DFT results

* TeO2 (Pmc21): r2SCAN+rVV10 theoretical E_gap 3.50 eV; vs experiment: TeO2 (α, P41212): optical gap 3.75 eV
* tetragonal MgNa3P (P4/nmm, tetragonal): r2SCAN+rVV10 lowest plasma energy Ep over electric-field directions 1.09 eV, total solar absorptance of a smooth, flat surface 50 %, −Re(ε)/Im(ε) at a wavelength of 633 nm 1.35, spectral reflectance at 633 nm 39 %, visible light transmittance of a film 10 nm thick 78 %, difference in reflectivity between polarization directions at a wavelength of 633 nm 66 points
* orthorhombic lead diiodide (PbI2) (Pmmn, orthorhombic): r2SCAN+rVV10 static dielectric constant 16.9; vs experiment: PbI2 (P-3m1): static permittivity 20.8
* rhombohedral WZn3O6 (R-3, rhombohedral): HSE06 hybrid DFT ε∞ 4.58, frequency of the lowest Γ-point optical mode -78 1/cm, frequency of the highest optical mode at the Γ point (LO–TO splitting included) 875 1/cm
* rhombohedral K2TiB2O6 (R-3m, rhombohedral): r2SCAN, averaged at 300 K direction-averaged hole mass 1.66 m_e
* AuGaGeSe4 (I-4): r2SCAN+rVV10 ΔHf -0.36 eV atom⁻¹
* tetragonal Ag2LiIBr2 (I-4m2, tetragonal): r2SCAN+rVV10 net magnetic moment μ 0.00 μ_B/atom
* Li2CdI4 (I-42m): r2SCAN+rVV10 Fröhlich coupling constant for electrons 1.50, large electron polaron binding energy 37.2 meV, ⟨ħω_LO⟩ 24 meV, ε_static (polaron model input) 5.4
* orthorhombic calcium bromide iodide (CaIBr) (Pnma, orthorhombic): r2SCAN+rVV10 density ρ 3.64 g/cc, signed distance to the hull of all other phases (positive above) 23 meV atom⁻¹, cohesive energy per atom 3.77 eV atom⁻¹
* tetragonal Bi3Ba2K3 (I4cm, tetragonal): r2SCAN+rVV10 ΔHf -0.79 eV atom⁻¹
* triclinic Mg2Hg3As2O8 (P-1, triclinic): r2SCAN+rVV10 ΔHf -1.62 eV atom⁻¹
* NaAlS2 (I-42d): r2SCAN+rVV10 maximum thickness-extensional electromechanical coupling k_t² 8.7 %, largest e33 over all crystal orientations 0.64 C m⁻², maximum e31,f 1.69 C m⁻², maximum piezoelectric energy-harvesting FOM (e31,f)²/(ε_0ε_r) 31.0 GPa, hydrostatic piezoelectric charge coefficient 0.0 pC/N, highest piezoelectric coupling k² for thickness-shear vibration 48.8 %
* beta-GaNi: DFT (PBEsol) PBEsol orientation-averaged coefficient of linear thermal expansion α at room temperature in the full quasiharmonic approximation 20.0 ppm/°C, PBEsol percentage of the other modes' thermal expansion cancelled at room temperature by phonons that stiffen on expansion 0.0 %, 0 K bulk modulus × (average linear CTE at room temperature)² from PBEsol 52.3 J/(m³ K²); vs experiment: linear thermal expansion coefficient 15.7 10⁻⁶/K (293 K, provisional recommended values)
* tetragonal NiYbBC (P4/nmm, tetragonal): r2SCAN meta-GGA volume per atom 11.7 Å³/atom
* zinc-blende CdS (F-43m): HSE06+D3 theoretical E_gap 2.20 eV; vs experiment: band gap 2.53 eV (zincblende)
* orthorhombic K2TeS2 (Imm2, orthorhombic): r2SCAN meta-GGA volume per atom 29.6 Å³/atom
* rhombohedral ScNaS2 (R-3m, rhombohedral), temperature: 300, bands: hse06, doping: 18: r2SCAN's bands fitted to HSE06's (without spin-orbit coupling) HSE06 bandgap used in the calculation (negative if the bands overlap) 2.74 eV
* cubic Pd4MgLu3 (Im-3m, cubic): r2SCAN meta-GGA ΔHf -0.86 eV atom⁻¹
* trigonal InGeTe3 (P-31m, trigonal): r2SCAN+rVV10 ΔHf -0.27 eV atom⁻¹
* trigonal CeNa2P2 (P-3m1, trigonal), temperature: 600: a constant relaxation time in r2SCAN with spin-orbit coupling S (undoped, T = 600 K) 739 uV/K
* monoclinic USb2O6 (C2/m, monoclinic): r2SCAN+rVV10 (remark: without LO-TO splitting) top zone-centre optical mode 803 1/cm
* Rb2SrZnBi2 (R-3m): HSE06 hybrid DFT ΔHf -0.48 eV atom⁻¹
* MoPt2-type Pt2W: r2SCAN meta-GGA ΔHf -0.35 eV atom⁻¹
* NaN3 (P-6m2): r2SCAN meta-GGA volume per atom 14.3 Å³/atom
* monoclinic TlGeBrCl2 (Cm, monoclinic): HSE06 hybrid DFT theoretical lowest direct bandgap 1.56 eV, theoretical fundamental gap including spin–orbit effects 1.53 eV
* zircon-type yttrium vanadate: r2SCAN meta-GGA volume per atom 13.3 Å³/atom; vs experiment: volume 13.28 Å³/atom (diffraction)
* rhombohedral Ta2TiC2 (R-3m, rhombohedral): DFT (PBEsol) e-ph-limited resistivity at room temperature, minimised over current direction 15.87 micro-ohm cm, ratio of the resistivity along the least conductive direction to that along the most conductive 1.06, square-wire resistivity ρ (w = 8 nm, T = 300 K) 44.4 micro-ohm cm
* trigonal Nb2Na2TeS3 (P3m1, trigonal): r2SCAN meta-GGA density ρ 4.82 g/cc, signed distance to the hull of all other phases (positive above) 46 meV atom⁻¹, cohesive energy per atom 4.49 eV atom⁻¹
* monoclinic WTlKO4 (C2/m, monoclinic): r2SCAN+rVV10 net magnetic moment μ 0.00 μ_B/atom
* Cs2SnF6 (P-3m1): r2SCAN meta-GGA net magnetic moment μ 0.00 μ_B/atom
* Cu2Ga2Se3S (C2): r2SCAN meta-GGA minimum direct band gap in r2SCAN (starting point of the model) 0.79 eV; vs experiment: CuGaS0.5Se1.5 (alloy, I-42d): band gap 1.87 eV (experimental value quoted from Samanta)
* monoclinic NbSbO4 (Cc, monoclinic): r2SCAN+rVV10 net magnetic moment μ 0.00 μ_B/atom